{"formula": "ScAgGaSn intermetallic", "sg": "Pmmm", "xc": "vdW-DF2", "remark": "without LO-TO splitting", "ω_max(Γ) [cm⁻¹]": 187}
{"formula": "CaMgBiI", "sg": "R-3m", "xc": "DFT (LDA)", "remark": "without LO-TO splitting", "ω_max(Γ) [cm⁻¹]": 250}
{"formula": "LaFBr2", "sg": "P6_3/mmc", "case": "uniaxial [11-20] strain of +1.5%", "xc": "rVV10", "remark": "without LO-TO splitting", "ω_max(Γ) [cm⁻¹]": 301}
{"formula": "LiZnPO4", "sg": "I-4", "case": "-0.5% uniaxial strain along [100]", "xc": "DFT (PBEsol)", "remark": "without LO-TO splitting", "ω_max(Γ) [cm⁻¹]": 1002}
{"formula": "hafnium zirconium ruthenium antimonide (HfZrRu2Sb2)", "sg": "P-4m2", "case": "uniaxial [110] strain of +1.2%", "xc": "MACE-MPA-0 (machine-learned potential)", "remark": "without LO-TO splitting", "ω_max(Γ) [cm⁻¹]": 214}
{"formula": "MgCu4S3Te2", "sg": "R3m", "xc": "DFT (PBEsol)", "remark": "without LO-TO splitting", "ω_max(Γ) [cm⁻¹]": 341}
{"formula": "CsHSe", "sg": "P2_1/m", "xc": "DFT (LDA)", "remark": "without LO-TO splitting", "ω_max(Γ) [cm⁻¹]": 2244}
{"formula": "L12 MnNi3", "sg": "Pm-3m", "case": "uniaxial [001] strain of -1%", "xc": "hybrid DFT (HSE06)", "remark": "without LO-TO splitting", "ω_max(Γ) [cm⁻¹]": 293}
{"formula": "YPd2Cd intermetallic", "sg": "P6_3/mmc", "case": "at a pressure of 9 GPa", "xc": "DFT (PBEsol)", "remark": "without LO-TO splitting", "ω_max(Γ) [cm⁻¹]": 206}
{"formula": "GeSi4", "sg": "R-3m", "xc": "DFT (PBEsol)", "remark": "without LO-TO splitting", "ω_max(Γ) [cm⁻¹]": 497}
{"formula": "Ti2PtAl3 intermetallic", "sg": "R-3m", "xc": "PET-OMat-S (machine-learned potential)", "remark": "without LO-TO splitting", "ω_max(Γ) [cm⁻¹]": 522}
{"formula": "alpha-Bi2Te3", "case": "uniaxial [11-20] strain of +3%", "xc": "HSE06+D3(BJ)", "remark": "without LO-TO splitting", "ω_max(Γ) [cm⁻¹]": 150, "experiment": "unstrained Bi2Te3 (tetradymite, R-3m): highest zone-centre phonon = 134 cm⁻¹ (Raman spectroscopy)"}
{"formula": "Ti3Cu intermetallic", "sg": "Pm-3n", "xc": "DFT (LDA)", "remark": "without LO-TO splitting", "ω_max(Γ) [cm⁻¹]": 300}
{"formula": "zinc selenide (ZnSe)", "case": "uniaxial [110] strain of +1.5%", "xc": "DFT (PBEsol)", "remark": "without LO-TO splitting", "ω_max(Γ) [cm⁻¹]": 208, "experiment": "unstrained ZnSe (zinc blende, F-43m): highest zone-centre phonon = 205 cm⁻¹ (powder, 300 K, Raman scattering)"}
{"formula": "Ga2AlP2As", "sg": "P-3m1", "xc": "MACE-MPA-0 (machine-learned potential)", "remark": "without LO-TO splitting", "ω_max(Γ) [cm⁻¹]": 233}
{"formula": "EuGe2-type BaSi2", "xc": "hybrid DFT (HSE06)", "remark": "without LO-TO splitting", "ω_max(Γ) [cm⁻¹]": 411, "experiment": "BaSi2 (orthorhombic, Pnma): highest zone-centre phonon = 486 cm⁻¹ (film, Raman microscopy)"}